2H-TaLiS2; HSE06@PBE; theoretical maximum gap around the Fermi energy 1.086 eV; theoretical energy gap between occupied and unoccupied states 1.086 eV
ZrSSe (P63mc, #186); HSE06+D3(BJ); theoretical maximum gap around the Fermi energy 1.433 eV; theoretical energy gap between occupied and unoccupied states 1.433 eV [observed: ZrSSe (alloy, P-3m1): band gap 1.32 eV (optical absorption)]
ordered Hf0.4Zr0.4Ti0.2Se2 (P3m1, #156); sX-LDA; theoretical maximum gap around the Fermi energy 0.497 eV; theoretical energy gap between occupied and unoccupied states 0.497 eV
GeGaSbSe, point defect In(Ge) in a sheet, 1 in 9; PBEsol; theoretical maximum gap around the Fermi energy 0.257 eV; theoretical energy gap between occupied and unoccupied states 0.000 eV
NaRbSe (P4/nmm, #129), neutral point defect O(i), 24-atom cell; M05-2X; theoretical maximum gap around the Fermi energy 5.180 eV; theoretical energy gap between occupied and unoccupied states 5.180 eV
AlCrF6 (R-3, #148), point defect Pb(Al), 1 in 4; r2SCAN (remark: doubtful); theoretical maximum gap around the Fermi energy 2.035 eV
Al3In3P4Sb2 (P1, #1), neutral point defect Vac(In) (next to 3 P and 1 Sb), 48-atom cell; LDA; theoretical maximum gap around the Fermi energy 0.387 eV; theoretical energy gap between occupied and unoccupied states 0.000 eV
iron vanadate (I-4m2, #119); HSE06; theoretical maximum gap around the Fermi energy 3.861 eV; theoretical energy gap between occupied and unoccupied states 3.861 eV; largest local spin magnetic moment μ_spin 3.975 μB [observed: FeVO4 (P-1): optical gap 2.1 eV, ordered moment 4.51 μB (for Fe, the largest of three sites, along the ellipse's major axis, at 2 K, by neutron diffraction)]